Computed values

Hf3Zr2N5 (R-3m), at 4 GPa by DFT-PBEsol → electronic DOS in a window of about ±0.2 eV centered on the Fermi energy 0.317 states/eV per atom
CdGa2S4 (Fd-3m) by DFT-PBEsol → minimum optical phonon frequency ω_min at the Γ point (imaginary modes negative) 67.79 cm-1, mean high-frequency relative permittivity 7.935, mean long-wavelength refractive index 2.817, double refraction (n_e − n_o) 0.000 [observed: CdGa2S4 (I-4): refractive index = 2.3 (in the basal plane); CdGa2S4 (I-4): electronic permittivity = 6.2 (along c, 300 K)]
CuAu-ordered GaAlN2, (110) biaxial strain, ε_∥ = +3%, ε_⊥ = 0 by TASK → calculated E_g^dir 3.595 eV
monoclinic Fe1 P2 S6 V1 (C2), (001) biaxial strain, ε_∥ = +2%, ε_⊥ = 0 by rVV10 → ⟨d_NN⟩ 2.156 Å, shortest bond length from S to its first coordination sphere 2.059 Å, d_max from S to its first coordination shell 2.096 Å
trigonal Ga6 In2 S3 Se5 (P3m1), uniaxially strained by +0.8% along [11-20] by PBE+D3(BJ) → hole eff. mass (directional harmonic avg.) 0.250 mₑ, strain-induced change in total energy 0.340 meV atom⁻¹, uniaxial stress σ (positive in tension) 0.627 GPa
AlBAs2 (I212121), -1% uniaxial strain along [001] by DFT-PBEsol → hole eff. mass (directional harmonic avg.) 0.292 mₑ, strain-induced change in total energy 0.554 meV atom⁻¹, uniaxial stress σ (positive in tension) -0.978 GPa
triclinic Ge1 O4 Si1 (P1), P1 ordered phase, 50% dissimilar pairs by PBEsol+D3(BJ) (remark: doubtful: it includes the strain energy of another functional's geometry) → ΔH_f -2.26 eV per atom
HfZrO4 (Pc), -2% uniaxial strain along [010] by DFT-PBE → mean atomic volume 11.4 Å³ per atom
rhombohedral Na1 P1 S1 Se1 (R3m) by DFT-PBE → calculated E_g^dir 1.172 eV
monoclinic Ag2 As1 Bi1 S4 (C2/m) by DFT-PBE (remark: doubtful: the gap is so narrow that the bands may be crossed or inverted) → calculated E_g^dir 0.565 eV
hexagonal Mo1 P1 (P-6m2) by MACE-MPA-0 (machine-learned potential) → mean atomic volume 14.2 Å³ per atom [observed: volume = 14.35 Å³/atom (diffraction)]
monoclinic Al1 N4 Sc2 Y1 (Cm), +0.75% (100) biaxial strain by PET-OMAD-S (machine-learned potential) → strain-induced change in total energy 1.575 meV atom⁻¹, average in-plane stress (tensile positive) 3.019 GPa
ZrTiSi2 (Pmmm) by MACE-MPA-0 (machine-learned potential) → B_0 116 GPa
orthorhombic Ge1 Si1 Ti1 Zr1 (Pmm2) by DFT (LDA) → electronic DOS in a window of about ±0.2 eV centered on the Fermi energy 0.404 states/eV per atom
tetragonal C2 Hf1 Nb1 (P4/mmm), (001) biaxial strain, ε_∥ = +4.5%, ε_⊥ = 0 by PET-OMat-S (machine-learned potential) → strain-induced change in total energy 85.16 meV atom⁻¹, average in-plane stress (tensile positive) 22.67 GPa
trigonal Mo1 S2 Se2 W1 (P-3m1), uniaxially strained by -0.5% along [1-100] by DFT-PBEsol → hole eff. mass (directional harmonic avg.) 1.139 mₑ
rhombohedral Bi1 Ge1 Sb1 Se4 (R3m) by DFT-r2SCAN (remark: doubtful: it includes the strain energy of another functional's geometry) → ΔH_f 0.00 eV per atom
tetragonal O5 Sb1 Ta1 (I4mm), pressure: 8 GPa by DFT-PBEsol (remark: doubtful) → hole eff. mass (directional harmonic avg.) 1.436 mₑ
hexagonal Co4 Ge1 Si1 (P-6m2), fixed Pd4GeSi cell by DFT-r2SCAN → net magnetic moment μ 1.09 μ_B/atom
rhombohedral Hg2 Se1 Te1 (R3m) by DFT (LDA) (remark: without LO-TO splitting) → highest-frequency Γ mode without LO–TO splitting 169 cm-1
monoclinic O8 Ti3 Zr1 (P2) by HSEsol → calculated E_g^dir 4.363 eV
hexagonal Mo1 Te4 V1 (P-6m2) by DFT-PBEsol (remark: doubtful: it includes the strain energy of another functional's geometry) → ΔH_f -0.31 eV per atom
monoclinic Ag2 Ca1 O2 (C2/c) by HSE06@PBE → calculated bandgap 2.38 eV
tetragonal Ba1 Mn1 Nb1 P2 (I-4m2) by DFT-PBE (remark: doubtful: it includes the strain energy of another functional's geometry) → ΔH_f -0.80 eV per atom